{"formula": "Sn3TiSSe7", "sg": "#156", "case": "-1.5% equibiaxial strain in (0001)", "xc": "PET-MAD-S 1.6+D3(BJ) (machine-learned potential)", "cell volume per atom [Å³/atom]": 24.3}
{"formula": "Al4NiTi", "sg": "#22", "xc": "SevenNet-0 (machine-learned potential)", "cell volume per atom [Å³/atom]": 14.6}
{"formula": "Sn4Y6CdMg", "sg": "#123", "xc": "HSE", "cell volume per atom [Å³/atom]": 26.8}
{"formula": "Au6CsFrSe4", "sg": "#12", "case": "+0.8% equibiaxial strain in (010)", "xc": "r²SCAN", "remark": "doubtful: it relaxed to a cell whose proportions differ from the given one's by over 8%", "cell volume per atom [Å³/atom]": 32.2}
{"formula": "SnPtRhSc", "sg": "#119", "case": "+1.5% equibiaxial strain in (110)", "xc": "PET-OMAD-S (machine-learned potential)", "cell volume per atom [Å³/atom]": 16.9}
{"formula": "Sn2Nb", "sg": "#70", "case": "under 2 GPa pressure", "xc": "r²SCAN", "cell volume per atom [Å³/atom]": 22.1, "observed": "Sn2Nb (Fddd) at ambient pressure: volume 22.19 Å³/atom (diffraction)"}
{"formula": "RbCs3OI2", "sg": "#71", "case": "-1% equibiaxial strain in (001)", "xc": "PET-OMat-S (machine-learned potential)", "cell volume per atom [Å³/atom]": 46.8}
{"formula": "Pb2STe", "sg": "#8", "xc": "r²SCAN", "cell volume per atom [Å³/atom]": 30.7}
{"formula": "Al5Cu4Co", "sg": "#12", "xc": "HISS", "cell volume per atom [Å³/atom]": 13.4}
{"formula": "ZrSrN2", "sg": "#122", "case": "under 4.5 GPa pressure", "xc": "GGA-PBEsol", "cell volume per atom [Å³/atom]": 16.3}
{"formula": "Te", "sg": "P3121", "case": "-1.2% uniaxial strain along [0001]", "xc": "BLYP", "cell volume per atom [Å³/atom]": 41.7, "observed": "unstrained Te (P3221): volume 33.77 Å³/atom (diffraction)"}
{"formula": "Ca2MgHg4Ga3", "sg": "P-4m2", "xc": "r2SCAN+SOC", "cell volume per atom [Å³/atom]": 22.6}
{"formula": "NaSrHfNbO6", "sg": "P42/mmc", "xc": "HSE", "cell volume per atom [Å³/atom]": 13.0}
{"formula": "SnPb5Se6", "sg": "#164", "case": "+1% equibiaxial strain in (11-20)", "xc": "SevenNet-0 (machine-learned potential)", "cell volume per atom [Å³/atom]": 30.0}
{"formula": "Mg3BeS2Se2", "sg": "#160", "case": "-2.25% equibiaxial strain in (10-10)", "xc": "r²SCAN", "cell volume per atom [Å³/atom]": 22.6}
{"formula": "Sn2AgNiPd4", "sg": "#47", "xc": "HSE", "cell volume per atom [Å³/atom]": 15.8}
{"formula": "wurtzite indium nitride", "case": "+0.75% equibiaxial strain in (0001)", "xc": "DFT-LDA", "cell volume per atom [Å³/atom]": 15.4, "observed": "unstrained InN (P63mc): volume 15.39 Å³/atom (diffraction)"}
{"formula": "MgBH5", "sg": "#15", "xc": "SevenNet-l3i5 (machine-learned potential)", "cell volume per atom [Å³/atom]": 9.6}
{"formula": "PdUAs2", "sg": "#129", "xc": "PET-OMat-S (machine-learned potential)", "cell volume per atom [Å³/atom]": 19.0}
{"formula": "Co4SrBaO8", "sg": "#147", "case": "-3% [0001] uniaxial strain", "xc": "MACE-MPA-0 (machine-learned potential)", "cell volume per atom [Å³/atom]": 14.6}
{"formula": "CrNb10", "sg": "#12", "xc": "HSE", "cell volume per atom [Å³/atom]": 17.3}
{"formula": "ZrCo2Si2", "sg": "#139", "xc": "DFT-LDA", "cell volume per atom [Å³/atom]": 12.9}
{"formula": "InBaO3", "sg": "#221", "xc": "GGA-PBEsol", "cell volume per atom [Å³/atom]": 14.8}
{"formula": "Sn4SeS3", "sg": "#6", "xc": "r²SCAN", "cell volume per atom [Å³/atom]": 25.9}